First-principles data

AlZnSbS (R3m)
functional: mBEEF
ΔH_f: -0.52 eV per atom

Ru6Hf2B (Fm-3m), keeping the Nb2Ru6B lattice
functional: SCAN+rVV10
DOS within ~0.2 eV of E_F: 1.050 states/eV per atom

Pt8La2SrBa (Immm)
functional: DFT (PBEsol)
bulk modulus B: 99 GPa

ferroelectric sodium nitrite, external pressure of 2.5 GPa
functional: r2SCAN meta-GGA
calculated energy band gap: 2.73 eV
observed: NaNO2 (Imm2) at ambient pressure: optical gap 3.14 eV (293.15 K, optical absorption edge)

InGa6P7 (R3m), -1% biaxial strain in the (0001) plane
functional: DFT-LDA
calculated energy band gap: 1.10 eV

TiWSi3C5 (P3m1), uniaxial strain ε = -1.6% along [11-20]
functional: r2SCAN meta-GGA
remark: doubtful: the cells may differ in a second way, such as a distortion that only some of them made, so their differences needn't come from the stated change
DOS within ~0.2 eV of E_F: 0.229 states/eV per atom
strain energy: 0.644 meV atom⁻¹
applied uniaxial stress (σ > 0 for tension): -4.266 GPa

hexagonal lanthanum sesquioxide, uniaxial strain ε = +0.75% along [1-100]
functional: r2SCAN meta-GGA
remark: without LO-TO splitting
top zone-centre optical mode: 441 cm-1
observed: unstrained La2O3 (P-3m1): highest zone-centre phonon 408 cm⁻¹ (single crystal, Raman spectroscopy)

CdInF3 (Pm-3m), keeping the InZnF3 lattice
functional: DD-r2SCANH
calculated direct band gap: 5.043 eV